Calculated properties

HSE06 run on orthorhombic Al₅NAs₄ (Imm2) finished: computed min. direct gap = 0.719 eV
r2SCAN run on ZrPd2O6 (P-31m), +1% uniaxial strain along [1-100], other dimensions held finished: computed min. direct gap = 1.480 eV
HSE06+D3(BJ) run on beta-vanadium pentoxide (P2₁/m), +1.2% axial strain in the [100] direction finished: computed min. direct gap = 3.396 eV, ΔE vs. the undeformed cell = 0.736 meV per atom, uniaxial stress (+ tensile, − compressive) = 1.690 GPa; vs experiment: unstrained V2O5 (Pmmn): smallest direct gap = 2.3 eV (powder, diffuse reflectance)
HSE06 run on half-Heusler PtTiGe, biaxially strained by +1.6% in the (001) plane, cell otherwise fixed finished: computed min. direct gap = 2.494 eV, ΔE vs. the undeformed cell = 10.61 meV per atom, mean biaxial stress (tension positive) = 5.581 GPa